* BeGePAs [Cc, no. 9], Si atom occupying a P lattice site (Si_{P}), 1 in 8: r2SCAN+D3(BJ) calculated maximum bandgap in the neighbourhood of the Fermi energy 0.549 eV, calculated energy gap between occupied and unoccupied states 0.000 eV
* K2PdF3Cl [Amm2], Cu substituting for Pd, 1 in 4: DFT-r2SCAN (remark: doubtful) calculated maximum bandgap in the neighbourhood of the Fermi energy 2.163 eV
* ilmenite-type ZnSnO3 [R-3]: r2SCANh calculated maximum bandgap in the neighbourhood of the Fermi energy 3.209 eV, calculated energy gap between occupied and unoccupied states 3.209 eV; vs experiment: band gap 3.7 eV (powder, optical absorption)
* keatite (SiO2) [P43212], Yb substituting for Si (site 1 of 2), 1 in 12: HISS (remark: doubtful) calculated maximum bandgap in the neighbourhood of the Fermi energy 5.090 eV; vs experiment: undoped SiO2 (phase not stated): band gap 8.8 eV